Simulation summary

With r²SCAN+D3(BJ)-ATM, we obtain for the (001) surface of VNbO4 in I41/a (5.1 Å film) a net spin moment of 0.33 μB per atom.
Calculations on PtU in R$\bar{3}$m with DFT (LDA) yield a V/N of 17.6 Å³/atom. In experiments on PtU (Cmcm), the volume is 21.93 Å³/atom (diffraction).
Calculations on a neutral Sn-on-Zn antisite in ZnGa2SnO6 in P-3m1 (40-atom cell, from the pure elements) with PBEsol+D3(BJ) (remark: doubtful: it includes the strain energy of another functional's geometry) yield a ΔE$_{f}$ of -0.32 eV.
Calculations on a substitutional Fe impurity at the Cr site (Fe$_{\mathrm{Cr}}$) in β-dichromium nitride (5.56% Fe doping) with DFT (LDA) yield a density of states N(E) averaged over approximately E$_{F}$ ± 0.4 eV of 1.100 states/eV per atom, a spin polarisation near the Fermi level of -0.26 %, a total spin moment per cell of 0.233 μ_B and a largest atomic spin magnetic moment of 0.216 μ_B.
With DFT-PBEsol, we obtain for the (110) surface of BaSr4Ca in P4/mmm (10.0 Å film) a calculated VBM–CBM gap of 0.00 eV.
With v2-sregTM, we obtain for a substitutional Li impurity at the Al site (Li$_{\mathrm{Al}}$) in AlPd$_{2}$ in Pnma (substitution level 1/8) a density of states N(E) averaged over approximately E$_{F}$ ± 0.4 eV of 0.351 states/eV per atom.
Calculations on a neutral N vacancy (V$_{\mathrm{N}}$) (site 2 of 3) in WZrBaN$_{4}$ in P2$_{1}$/m (28-atom supercell) with MS-PBEl yield a total spin moment per cell of 1 μ_B and a largest atomic spin magnetic moment of 0.200 μ_B.
Calculations on CuPt$_{3}$Mn in Cmcm with DFT-PBEsol (remark: not the ground state) yield an incompressibility of 224 GPa.
Calculations on the (0001) face of Al$_{4}$Ir$_{2}$Mn in R$\bar{3}$m (film thickness 20.1 Å) with PBEsol+SOC yield a density of states N(E) averaged over approximately E$_{F}$ ± 0.2 eV of 0.421 states/eV per atom, a largest atomic spin magnetic moment of 3.056 μ_B and a largest absolute orbital contribution to an atom's magnetic moment of 0.056 μ_B.
With DFT (r2SCAN), we obtain for a substitutional S impurity at the O site (S$_{\mathrm{O}}$) (2-fold site) in VMgO$_{3}$ in Cmcm (substitution level 1/24) an energy of substitution of 3.45 eV.
With rev-vdW-DF2, we obtain for a 2D form of HfSeTe in P2$_{1}$/m (1 layer thick) a density of states N(E) averaged over approximately E$_{F}$ ± 0.2 eV of 0.175 states/eV per atom.
Calculations on MgLa2Zn in Fm-3m with DFT (r2SCAN) yield a V/N of 28.7 Å³/atom.
Calculations on a substitutional La impurity at the U site (La$_{\mathrm{U}}$) in InCo$_{2}$U$_{2}$ in P4/mbm (substitution level 1/12) with r²SCAN+rVV10 yield an energy of substitution of -0.47 eV.
Calculations on GaAl5 in P-6m2 with DFT (r2SCAN) yield a density of states N(E) averaged over approximately E$_{F}$ ± 0.4 eV of 0.351 states/eV per atom.
Calculations on a neutral Al vacancy (V$_{\mathrm{Al}}$) (site 1 of 5) in Al$_{5}$PAs$_{2}$Sb$_{2}$ in R3m (40-atom supercell, referenced to the pure elements) with hybrid DFT (HSE06) (remark: doubtful: it includes the strain energy of another functional's geometry) yield a ΔE$_{f}$ of 4.12 eV.
Calculations on a substitutional Ce impurity at the La site (Ce$_{\mathrm{La}}$) (site 2 of 2) in NbLa$_{2}$NaO$_{6}$ in R3 (substitution level 1/6) with HSE12 (remark: doubtful) yield a calculated maximum gap around the Fermi energy of 4.254 eV.
Calculations on Cd$_{2}$Ba$_{2}$P$_{2}$BrCl in Pm with DFT (LDA) (remark: doubtful: it includes the strain energy of another functional's geometry) yield a mixing energy relative to BaCdPCl and BaCdPBr in the R3m structure of 2.008 meV/atom.
With hybrid DFT (HSE06), we obtain for the (100) face of AuKSe in Cmcm (film thickness 9.7 Å) a mean NN distance of 2.720 Å, an extent of the slab's atomic coordinates along the surface normal of 6.687 Å and a closest atom–atom distance of 2.432 Å.
With DFT (r2SCAN), we obtain for a (10-10) film of Co2Ni2Cu (about 8 Å thick (on the ordered crystal's own axes), with Ir for the outermost Ni) a density of states N(E) averaged over approximately E$_{F}$ ± 0.2 eV of 0.748 states/eV per atom, a spin polarisation near the Fermi level of -57.23 % and a largest atomic spin magnetic moment of 2.132 μ_B.
Calculations on a substitutional Se impurity at the S site (Se$_{\mathrm{S}}$) in Ni$_{3}$MnS$_{4}$ in P$\bar{4}$3m (substitution level 1/16) with optB88-vdW yield a density of states N(E) averaged over approximately E$_{F}$ ± 0.4 eV of 0.590 states/eV per atom.
Calculations on the (10-10) surface of La3CoAl3Si2 in P-62m (12.2 Å film) with r²SCAN+rVV10 yield a density of states N(E) averaged over approximately E$_{F}$ ± 0.2 eV of 0.539 states/eV per atom.
Calculations on Zr2NbRh in P4/mmm with DFT-PBEsol (remark: doubtful: the cell is unstable against strain in DFT) yield a second-order elastic constant C$_{11}$ of 171.2 GPa, a second-order elastic constant C$_{12}$ of 188.3 GPa, a second-order elastic constant C$_{13}$ of 113.3 GPa, a second-order elastic constant C$_{33}$ of 201.8 GPa and a second-order elastic constant C$_{44}$ of 60.67 GPa.
With HISS, we obtain for the (110) face of WV$_{3}$ in Fm$\bar{3}$m (film thickness 4.3 Å) (remark: doubtful: it includes the strain energy of another functional's geometry) a surface energy of 3.15 J/m².
Calculations on a substitutional Ag impurity at the Pt site (Ag$_{\mathrm{Pt}}$) in PtBaSi$_{3}$ in I4mm (substitution level 1/5) with hybrid DFT (HSE06) yield a density of states N(E) averaged over approximately E$_{F}$ ± 0.4 eV of 0.278 states/eV per atom.